DFT results

vdW-DF3-opt2 gives GaSiAsSe [C2/m] a density ρ of 4.40 g/cm3 and a signed distance to the hull of all other phases (positive above) of 14 meV atom⁻¹. isotropic Eliashberg theory in r2SCAN gives Mg2Zn3Ga [P63/mmc] a T_c (isotropic Migdal–Eliashberg) of 0.2 K. r2SCAN+rVV10 predicts that SnS (tin monosulfide) [R3m] has a mean atomic volume of 24.5 Å3/atom. Experiment gives SnS (Pnma) a volume of 24.54 Å³/atom (diffraction). Boltzmann equation in the hybrid HSE06 gives Y5Bi2O6F9 [Cm] an off-diagonal share of the phonon thermal conductivity at 300 K calculated with HSE06 of 49 %, a mean phonon Γ/ω (HSE06, 300 K) of 5.1 % and a mean phonon thermal conductivity at 300 K from Boltzmann transport with the HSE06 hybrid functional of 1.53 W/(m·K). r²SCAN gives a (10-10) slab of HfTaCN [P-3m1] a vacuum work function of 3.34 eV. r2SCAN+rVV10 predicts that Mo2SiSe2S4 [P3m1] has a phononic thermal conductivity κ_ph parallel to the crystallographic a axis at 300 K from the BTE at the r2SCAN level of 57.07 W/(m·K), a b-axis κ_l at T = 300 K obtained by solving the BTE with the r²SCAN functional of 57.07 W/(m·K), a κ_L,c(300 K) from DFT (r2SCAN) + phonon BTE of 0.96 W/(m·K), a κ-weighted median phonon MFP (r2SCAN, BTE, 300 K) of 114.8 nm, a Tr(κ_L)/3 of the isotopically pure material at 300 K (BTE, r2SCAN functional) of 42.64 W/(m·K) and a proportion of heat-carrying phonon scattering due to four-phonon interactions in an r2SCAN BTE calculation at 300 K of 2.0 %. Boltzmann transport at a constant relaxation time (r2SCAN's bands fitted to HSE06's, with spin-orbit coupling) predicts that Ca3Hg3Sb4 [I-43d] (temperature: 300, bands: hse06, doping: 19) has a Seebeck coefficient at 300 K and an electron concentration of 10¹⁹ cm⁻³ in the constant relaxation time approximation of -215 μV K⁻¹, a conductivity mass of electrons (n = 10¹⁹ cm⁻³, T = 300 K) of 0.16 m_0, an n-type complexity factor N_v*K* at 300 K and n = 10¹⁹ cm⁻³ of 5.5, a (S²σ)_max for electron doping (CRTA, τ = 10 fs, T = 300 K) of 9.4 μW/(cm K²), a maximum n-type power factor along the best axis at 300 K (τ = 10 fs) of 9.4 μW/(cm K²) and an n-type power factor anisotropy at 300 K (best-axis peak over worst-axis value at the same doping) of 1.0. r²SCAN predicts that Sr4ZnSi7 [P3m1] has a formation energy per atom of -0.44 eV atom⁻¹. r²SCAN predicts that MgBeAl3B7 [P-6m2] has a mean atomic volume of 8.9 Å3/atom. r²SCAN predicts that Ba3Bi3TaO12 [R-3m] has a density ρ of 7.69 g/cm3, a signed distance to the hull of all other phases (positive above) of 64 meV atom⁻¹, a crystal binding energy relative to isolated atoms of 5.02 eV atom⁻¹ and a DOS(E_F) of 0.16 per eV per atom. r²SCAN predicts that NdZn4Ge [P-6m2] has a mean atomic volume of 18.0 Å3/atom. HSE predicts that Cu4MgNb2Te8 [I-42m] has a calculated band-gap energy of 1.55 eV. r²SCAN predicts that Rb3KLi2Fe2F12 [R3m] has a proportion of the positive part of the thermal expansion coefficient α at 300 K cancelled by phonons with Grüneisen parameter γ < 0, from the r2SCAN functional of 0.00 %. r²SCAN gives AgZn3 [Pnma] a net magnetization of 0.00 Bohr magnetons per atom. r2SCAN with the coupling to phonons gives Co3BeSi4 [R-3m] a r2SCAN Sommerfeld coefficient of 11.17 mJ/(mol K²). r²SCAN predicts that BeGeP2 [P-4m2] has a bulk modulus B of 93 GPa. r²SCAN gives LiNbO3-type zinc metatitanate a net magnetization of 0.00 Bohr magnetons per atom. HSE predicts that KGa3Al2SnP6 [P3m1] has a formation energy per atom of -0.54 eV atom⁻¹. r2SCAN+rVV10 predicts that KCOF3 (potassium trifluoromethoxide) [P-3m1] has a formation energy per atom of -2.11 eV atom⁻¹. r2SCAN+rVV10 gives Y5C18P4 [P-3m1] a mean atomic volume of 13.5 Å3/atom. r2SCAN+U gives Fe2O3 (ferric oxide) [C2/c] a net magnetization of 0.00 Bohr magnetons per atom. Experimentally, Fe2O3 (γ) has a saturation moment per atom of 0.46 μB. r2SCAN+rVV10 gives KAuS [C2/m] a mean atomic volume of 29.0 Å3/atom. When KAuS (Cmcm) is measured, the volume is 26.89 Å³/atom (diffraction). r²SCAN predicts that the (100) surface of epsilon-Ag3Sn [Pmmn] has a surface energy per unit area of 0.71 J/m2. r²SCAN gives a (112) slab of Ta8MoGa2Sn [P42/mmc] a surface energy per unit area of 2.10 J/m2.